Calculated properties

- ZrTiZn4 (F-43m), +0.75% biaxial strain in the (001) plane: r²SCAN (remark: without LO-TO splitting) ω_max(Γ) 286 cm^-1
- bcc Ta, biaxial ε_∥ = -1.5%, (111) plane: HSE calculated E_gap 0.00 eV; vs experimental value: unstrained Ta (Im-3m): band gap 0 eV (a metal, no gap)
- orthorhombic TaVGa (Imma), biaxial ε_∥ = -1%, (100) plane: r²SCAN (remark: without LO-TO splitting) ω_max(Γ) 418 cm^-1
- tetragonal ordered Li0.5Na0.5Al0.5Ga0.5S2 (I-4): GGA-PBEsol ε_∞ (isotropic average) 4.538, mean long-wavelength refractive index 2.130, optical anisotropy Δn (n_e − n_o) 0.024